hexagonal ZnTe in P63mc / PBE0@PBE / calculated minimum direct band gap 2.981 eV [lab value: ZnTe (P63mc): band gap = 2.3 eV (nanostructure, micro-photoluminescence of single nanowires at room temperature)]
InGaAl3As5 in R3m, under biaxial strain of +1.5% in the (0001) plane / HSEsol / calculated minimum direct band gap 0.939 eV
A-type Y2O3 / PBE0@PBE / calculated minimum direct band gap 7.077 eV [lab value: Y2O3 (cubic, Ia-3): band gap = 5.6 eV]
MgCdZnTe3 in P3m1 / DFT (PBE) / calculated minimum direct band gap 0.966 eV
KScCd2F8 in Cm / HSE06 hybrid DFT / calculated minimum direct band gap 5.713 eV
Hf4Sn2SiGeO16 in P-4m2, +1.6% [110] uniaxial strain, lateral dimensions fixed / TPSS / calculated minimum direct band gap 3.417 eV
CdCl2 in R-3m / GW (G₀W₀@PBE) / calculated minimum direct band gap 5.520 eV [lab value: band gap = 6.4 eV (single crystal, near-normal-incidence reflectance)]
GeO2 in I4/mmm / r2SCAN meta-GGA / calculated minimum direct band gap 3.726 eV [lab value: GeO2 (rutile, P42/mnm): band gap = 4.68 eV (10 K, optical absorption)]
wurtzite GaN, (11-20)-plane biaxial strain: +2.4%, cell clamped out of plane / DFT-LDA / calculated minimum direct band gap 1.508 eV [lab value: unstrained GaN (wurtzite, P63mc): band gap = 3.5 eV]
Pb3CdSe4 in C2/m / r2SCAN meta-GGA / calculated minimum direct band gap 1.180 eV
HfS2 in P63mc / mBJ / calculated minimum direct band gap 2.600 eV
Mg3P2 in P-3m1, under biaxial strain of +0.5% in the (0001) plane / GW (G₀W₀@LDA) / calculated minimum direct band gap 2.405 eV [lab value: unstrained Mg3P2 (Ia-3): band gap = 1.6 eV (approximate value)]
ScInO3 in P63/mmc / DFT-LDA / calculated minimum direct band gap 2.088 eV
ScTaO4 in P-4m2, at the lattice parameters of YTaO4 / HSEsol / calculated minimum direct band gap 4.074 eV
cubic Cs3Sb in Fm-3m / r2SCAN meta-GGA / calculated minimum direct band gap 1.512 eV [lab value: Cs3Sb (alloy, Fd-3m): band gap = 1.6 eV (300 K)]
PbI2, nanosheet / HSE06@PBE / calculated minimum direct band gap 3.564 eV